compound, space group, case, theory, remark, result, experiment
Ti4AlC2Te, P-6m2, on the lattice of Ti4AlC2Se, WC, -, calculated band gap 0.00 eV, -
InSb4Te7, P-3m1, -, GGA-PBEsol, -, density of electronic states g(E) within roughly 0.4 eV on either side of the Fermi level 0.260 states/eV per atom, -
triclinic C23H11F5O2S2, P-1, P = 2 GPa, sX-LDA, -, calculated minimum direct band gap 1.689 eV, -
perovskite lanthanum indate, -, "(001) biaxial strain, ε = +1.2%", PET-OMAD-S (machine-learned potential), -, volume per atom 14.4 Å3/atom, "unstrained LaInO3 (Pnma): volume = 13.97 Å³/atom (295 K, diffraction)"
Pd8Al, I4/mmm, -, GGA-PBEsol, -, heat of formation -0.31 eV atom⁻¹, -
Pt2CuSi, Fmmm, -, PET-OMat-S (machine-learned potential), without LO-TO splitting, ω_max(Γ) 316 cm-1, -
tetragonal SnCo4Sc5, P4/mmm, -, DFT-LDA, -, volume per atom 15.4 Å3/atom, -
cubic thallium hexachlorostannate, Fm-3m, -, DFT-LDA, -, effective mass of electrons 0.34 m_0, -